{"compound": "antifluorite Li₂Se", "method": "MS2", "mean atomic volume [A^3/atom]": 17.5, "experiment": "volume = 18.05 Å³/atom (diffraction)"}
{"compound": "AuI", "space_group": "P4₂/ncm, #138", "method": "r2SCANh", "mean atomic volume [A^3/atom]": 35.2, "experiment": "volume = 32.48 Å³/atom (diffraction)"}
{"compound": "HoNiSb", "space_group": "F-43m", "method": "rVV10", "mean atomic volume [A^3/atom]": 21.6, "experiment": "volume = 20.74 Å³/atom (diffraction)"}
{"compound": "filled skutterudite PrFe₄P₁₂", "method": "PBE+D3", "mean atomic volume [A^3/atom]": 13.6, "experiment": "volume = 14.03 Å³/atom (diffraction)"}